{"compound": "potassium platinum selenide K2Pt3Se4", "space_group": "Fmmm, orthorhombic", "method": "PET-OMat-S (machine-learned potential)", "lowest optical phonon at the zone centre (negative if imaginary) [cm⁻¹]": 49.95}
{"compound": "Pt-Au compound Pt3Au2", "space_group": "R-3m, rhombohedral", "system": "[11-20]–[0001] shear strain: +4.5%", "method": "DFT (PBEsol)", "lowest optical phonon at the zone centre (negative if imaginary) [cm⁻¹]": 26.86}
{"compound": "InFeB2O6", "space_group": "R-3, rhombohedral", "system": "-2% uniaxial deformation along [11-20]", "method": "MACE-MPA-0 (machine-learned potential)", "remark": "not the ground state", "lowest optical phonon at the zone centre (negative if imaginary) [cm⁻¹]": 163.9}
{"compound": "lead chloride PbCl2", "space_group": "P2_1/m, monoclinic", "method": "r2SCAN meta-GGA", "lowest optical phonon at the zone centre (negative if imaginary) [cm⁻¹]": 39.33}
{"compound": "Mn-Au compound MnAu2", "space_group": "I4/mmm, tetragonal", "system": "lattice parameters set to TiAu2 values", "method": "HISS", "lowest optical phonon at the zone centre (negative if imaginary) [cm⁻¹]": 99.67}
{"compound": "rubidium cadmium yttrium fluoride RbCdYF6", "space_group": "P312, trigonal", "method": "BEEF-vdW", "lowest optical phonon at the zone centre (negative if imaginary) [cm⁻¹]": 64.16}
{"compound": "tin selenide SnSe2", "space_group": "R-3m, rhombohedral", "system": "lattice parameters set to ZrSe2 values", "method": "BEEF-vdW", "lowest optical phonon at the zone centre (negative if imaginary) [cm⁻¹]": 103.5}
{"compound": "indium gallium nitride InGa3N4", "space_group": "R3m, rhombohedral", "method": "DFT (PBEsol)", "lowest optical phonon at the zone centre (negative if imaginary) [cm⁻¹]": 73.89}
{"compound": "Sc-Pd-Ag compound ScPd2Ag", "space_group": "P4/mmm, tetragonal", "method": "r2SCAN meta-GGA", "lowest optical phonon at the zone centre (negative if imaginary) [cm⁻¹]": 124.8}
{"compound": "barium calcium selenide Ba2CaSe3", "space_group": "P-3m1, trigonal", "method": "DFT (PBEsol)", "lowest optical phonon at the zone centre (negative if imaginary) [cm⁻¹]": 63.48, "mean electronic relative permittivity": 5.715, "mean lattice thermal conductivity at 300 K [W/(m K)]": 3.449, "lattice thermal conductivity across the c axis at 300 K [W/(m K)]": 3.487, "lattice thermal conductivity along the c axis at 300 K [W/(m K)]": 3.372, "mean lattice thermal conductivity at 300 K with a single isotope of each element [W/(m K)]": 3.513}
{"compound": "barium selenide BaSe3", "space_group": "P-42_1m, tetragonal", "system": "at 1.5 GPa", "method": "r2SCAN meta-GGA", "lowest optical phonon at the zone centre (negative if imaginary) [cm⁻¹]": 63.86, "mean lattice thermal conductivity at 300 K [W/(m K)]": 1.437, "lattice thermal conductivity across the c axis at 300 K [W/(m K)]": 1.450, "lattice thermal conductivity along the c axis at 300 K [W/(m K)]": 1.411, "mean lattice thermal conductivity at 300 K with a single isotope of each element [W/(m K)]": 1.448, "experiment": "BaSe3 (P-421m) at ambient pressure: thermal conductivity 1.07 W/(m K) (polycrystal, 295 K, total thermal conductivity of a semiconductor)"}
{"compound": "silver sodium indium bromide Ag2NaInBr4", "space_group": "P2/m, monoclinic", "method": "r2SCAN meta-GGA", "lowest optical phonon at the zone centre (negative if imaginary) [cm⁻¹]": 25.52}
{"compound": "CuAsS", "space_group": "P-3m1", "method": "DFT (PBEsol)", "lowest optical phonon at the zone centre (negative if imaginary) [cm⁻¹]": 52.08}
{"compound": "1T-NbSe2", "system": "at 4 GPa", "method": "r²SCAN+D3(BJ)", "lowest optical phonon at the zone centre (negative if imaginary) [cm⁻¹]": 160.3}
{"compound": "ruthenium cobalt lead oxide RuCoPbO6", "space_group": "P312, trigonal", "system": "at 2 GPa", "method": "MACE-MPA-0 (machine-learned potential)", "lowest optical phonon at the zone centre (negative if imaginary) [cm⁻¹]": 67.77}
{"compound": "Ga5AlN2P4", "space_group": "P3m1, trigonal", "method": "r2SCAN meta-GGA", "lowest optical phonon at the zone centre (negative if imaginary) [cm⁻¹]": 53.30}
{"compound": "strontium silver antimonide SrAg4Sb2", "space_group": "R-3m, rhombohedral", "method": "r2SCAN meta-GGA", "lowest optical phonon at the zone centre (negative if imaginary) [cm⁻¹]": 41.57}
{"compound": "Ru-Pt compound RuPt4", "space_group": "R-3m, rhombohedral", "method": "HSE06 hybrid DFT", "lowest optical phonon at the zone centre (negative if imaginary) [cm⁻¹]": 41.68}
{"compound": "hafnium zirconium oxide Hf2Zr2O", "space_group": "P-3m1, trigonal", "method": "DFT (PBEsol)", "lowest optical phonon at the zone centre (negative if imaginary) [cm⁻¹]": 25.68}
{"compound": "Mg2CdZnSe4", "space_group": "P3m1", "method": "PET-OMat-S (machine-learned potential)", "lowest optical phonon at the zone centre (negative if imaginary) [cm⁻¹]": 31.62, "mean lattice thermal conductivity at 300 K [W/(m K)]": 5.347, "lattice thermal conductivity across the c axis at 300 K [W/(m K)]": 5.984, "lattice thermal conductivity along the c axis at 300 K [W/(m K)]": 4.075, "mean lattice thermal conductivity at 300 K with a single isotope of each element [W/(m K)]": 5.537}
{"compound": "Sb3ScSe2S2Te2", "space_group": "Cm, monoclinic", "method": "r²SCAN+D3(BJ)", "lowest optical phonon at the zone centre (negative if imaginary) [cm⁻¹]": 39.71}
{"compound": "LiCuGa2Se2S2", "space_group": "C2, monoclinic", "system": "biaxial ε_∥ = -1.2%, (010) plane", "method": "HSE06 hybrid DFT", "lowest optical phonon at the zone centre (negative if imaginary) [cm⁻¹]": 74.93}
{"compound": "calcium niobium boride CaNbB4", "space_group": "P6/mmm, hexagonal", "method": "SevenNet-0 (machine-learned potential)", "lowest optical phonon at the zone centre (negative if imaginary) [cm⁻¹]": 123.1}
{"compound": "Zr-Pd compound ZrPd2", "space_group": "I4/mmm, tetragonal", "system": "lattice parameters set to TiPd2 values", "method": "HSE06 hybrid DFT", "lowest optical phonon at the zone centre (negative if imaginary) [cm⁻¹]": 176.6}